Simulation summary

Ag2Cu2Al (R3m) (ε_[0001] = +3.6%, uniaxial) was studied in DFT (PBE) (remark: doubtful: the k-mesh, or the interpolation on it, may be too coarse), where its density of states N(E) averaged over approximately E_F ± 0.2 eV equals 0.301 states/eV per atom.
fluorite-type CuAl2 (Fm-3m) was studied in WC, where its density of states N(E) averaged over approximately E_F ± 0.2 eV equals 0.283 states/eV per atom and its mean Fermi speed equals 11.38 10⁵ m/s.
Within LDA+SOC, Ge2Ga2Te5 (P-3m1) is found to have a density of states N(E) averaged over approximately E_F ± 0.2 eV of 0.405 states/eV per atom.
A two-dimensional (2D) nanosheet of ZrVSb2Cl2 was studied in AM05, where its density of states N(E) averaged over approximately E_F ± 0.2 eV equals 0.579 states/eV per atom.
ZrMoS4 (P-6m2) (under biaxial strain of -2.4% in the (0001) plane) was studied in PBE+D3(BJ) (remark: doubtful), where its density of states N(E) averaged over approximately E_F ± 0.2 eV equals 0.145 states/eV per atom.
Within DFT (PBEsol), CrWB2 (Amm2) (under biaxial strain of +1.2% in the (100) plane) is found to have a density of states N(E) averaged over approximately E_F ± 0.2 eV of 0.605 states/eV per atom, a mean Fermi speed of 4.015 10⁵ m/s and an average in-plane stress (tensile positive) of 7.550 GPa.
Ti2MnOs (Fm-3m) (at 1.5 gigapascals) was studied in DFT (PBEsol), where its density of states N(E) averaged over approximately E_F ± 0.2 eV equals 0.668 states/eV per atom, its mean Fermi speed equals 4.249 10⁵ m/s, its degree of spin polarisation around E_F equals -26.87 % and its largest on-site spin moment equals 0.685 Bohr magnetons.
Within vdW-DF2, tetragonal TiH2 (under biaxial strain of -0.8% in the (001) plane) is found to have a density of states N(E) averaged over approximately E_F ± 0.2 eV of 0.630 states/eV per atom, a mean Fermi speed of 1.840 10⁵ m/s, an energy relative to the unstrained structure of 0.570 meV atom⁻¹ and an average in-plane stress (tensile positive) of -0.247 GPa.
Ba2Mn3As2O2 (I-4m2) (-3% uniaxial strain along [110]) was studied in DFT (PBE), where its density of states N(E) averaged over approximately E_F ± 0.2 eV equals 0.394 states/eV per atom and its largest on-site spin moment equals 3.454 Bohr magnetons.
Fe2Co3Au3 (Pmmm) (at 4 gigapascals) was studied in DFT (PBE), where its density of states N(E) averaged over approximately E_F ± 0.2 eV equals 0.826 states/eV per atom, its degree of spin polarisation around E_F equals -65.18 % and its largest on-site spin moment equals 2.990 Bohr magnetons.
GeScSbSe2Te2 (I-4m2) was studied in DFT (PBE) (remark: doubtful), where its density of states N(E) averaged over approximately E_F ± 0.2 eV equals 0.156 states/eV per atom.
Ru3Co2Ni (P-3m1) was studied in DFT (PBE), where its density of states N(E) averaged over approximately E_F ± 0.2 eV equals 1.302 states/eV per atom, its degree of spin polarisation around E_F equals -4.85 % and its largest on-site spin moment equals 1.034 Bohr magnetons.
Co2PdNiGe4 (Pm) (under biaxial strain of -0.75% in the (001) plane) was studied in r2SCAN meta-GGA, where its density of states N(E) averaged over approximately E_F ± 0.2 eV equals 0.357 states/eV per atom.
MoGeSi (Cmcm) (-1% biaxial strain in the (010) plane) was studied in DFT (PBEsol), where its density of states N(E) averaged over approximately E_F ± 0.2 eV equals 0.148 states/eV per atom.
Within DFT (PBEsol), a two-dimensional (2D) nanosheet of FeI2 is found to have a density of states N(E) averaged over approximately E_F ± 0.2 eV of 1.009 states/eV per atom, a degree of spin polarisation around E_F of -98.06 %, an average in-plane Young's modulus Y_2D of 36.90 N/m and a largest on-site spin moment of 3.279 Bohr magnetons.
TaVSe5 (I4mm) was studied in DFT (PBE), where its density of states N(E) averaged over approximately E_F ± 0.2 eV equals 0.565 states/eV per atom, its degree of spin polarisation around E_F equals 26.20 % and its largest on-site spin moment equals 0.789 Bohr magnetons.
MgGa3 (Pm-3m) was studied in DFT (PBEsol), where its density of states N(E) averaged over approximately E_F ± 0.2 eV equals 0.352 states/eV per atom, its mean Fermi speed equals 12.32 10⁵ m/s, its isotropic shear modulus μ (Hill approximation) equals 15.06 GPa, its modulus of elasticity (Hill average) equals 41.60 GPa, its elastic stiffness coefficient c11 equals 75.93 GPa and its elastic stiffness coefficient c12 equals 49.08 GPa.
LaRh3Ga2 (P6/mmm) (under biaxial strain of +1% in the (0001) plane) was studied in DFT (PBEsol) (remark: doubtful: the k-mesh, or the interpolation on it, may be too coarse), where its density of states N(E) averaged over approximately E_F ± 0.2 eV equals 0.571 states/eV per atom.
InGaAs2 (R-3m) (same cell size and shape as InGaSb2) was studied in DFT (PBE), where its density of states N(E) averaged over approximately E_F ± 0.2 eV equals 0.755 states/eV per atom and its mean Fermi speed equals 6.234 10⁵ m/s.
Within DFT-LDA, MoSi2 (Fm-3m) is found to have a density of states N(E) averaged over approximately E_F ± 0.2 eV of 0.761 states/eV per atom and a mean Fermi speed of 4.416 10⁵ m/s.
Within LDA (VWN), MnSi (P2_13) (same cell size and shape as RhSi) is found to have a density of states N(E) averaged over approximately E_F ± 0.2 eV of 0.998 states/eV per atom, a degree of spin polarisation around E_F of -10.90 % and a largest on-site spin moment of 1.303 Bohr magnetons. Experiment gives unstrained MnSi (B20, P213) an ordered moment of 0.4 μB (for Mn, approximate, helical ordered state).
Within PW91, CaZrPd4P4 (C2/m) (+1% biaxial strain in the (100) plane, other dimensions held) is found to have a density of states N(E) averaged over approximately E_F ± 0.2 eV of 0.350 states/eV per atom.
NdAuPb (P-3m1) was studied in WC, where its density of states N(E) averaged over approximately E_F ± 0.2 eV equals 5.496 states/eV per atom, its degree of spin polarisation around E_F equals 88.05 % and its largest on-site spin moment equals 3.451 Bohr magnetons.
B2 CoTi was studied in DFT (PBEsol) (remark: doubtful), where its density of states N(E) averaged over approximately E_F ± 0.2 eV equals 1.006 states/eV per atom, its degree of spin polarisation around E_F equals 22.11 %, its isotropic shear modulus μ (Hill approximation) equals 59.93 GPa, its modulus of elasticity (Hill average) equals 161.9 GPa and its elastic stiffness coefficient c11 equals 245.2 GPa. Measurements on CoTi (Pm-3m) find a shear modulus of 54 GPa, a Young's modulus of 143 GPa and a C11 of 203 GPa (rectangular parallelepiped resonance).
AlZrCN (P4/mmm) (under biaxial strain of +1.5% in the (001) plane) was studied in DFT (PBEsol), where its density of states N(E) averaged over approximately E_F ± 0.2 eV equals 0.251 states/eV per atom, its energy relative to the unstrained structure equals 7.558 meV atom⁻¹ and its average in-plane stress (tensile positive) equals 7.236 GPa.
Within DFT-LDA, HfWTe8 (P422) is found to have a density of states N(E) averaged over approximately E_F ± 0.2 eV of 0.306 states/eV per atom.
HfS2 (P6_3/mmc) was studied in revTPSS (remark: doubtful), where its density of states N(E) averaged over approximately E_F ± 0.2 eV equals 0.120 states/eV per atom.
Within SCAN, HfTiGe2Si2 (C2) (+1.6% axial strain along [001] at fixed cross-section) is found to have a density of states N(E) averaged over approximately E_F ± 0.2 eV of 0.337 states/eV per atom.
Within DFT (PBEsol), In3N2As (Imm2) is found to have a density of states N(E) averaged over approximately E_F ± 0.2 eV of 0.098 states/eV per atom.
Hf2Zr3N5 (R-3m) was studied in DFT-LDA, where its density of states N(E) averaged over approximately E_F ± 0.2 eV equals 0.324 states/eV per atom.
Within DFT (PBE), HfZrTi2Si4 (Pm) is found to have a density of states N(E) averaged over approximately E_F ± 0.2 eV of 0.290 states/eV per atom.
Ti3NiSi4 (Pm) (under biaxial strain of -1.5% in the (100) plane) was studied in DFT (PBEsol), where its density of states N(E) averaged over approximately E_F ± 0.2 eV equals 0.467 states/eV per atom, its energy relative to the unstrained structure equals 5.852 meV atom⁻¹ and its average in-plane stress (tensile positive) equals -4.412 GPa.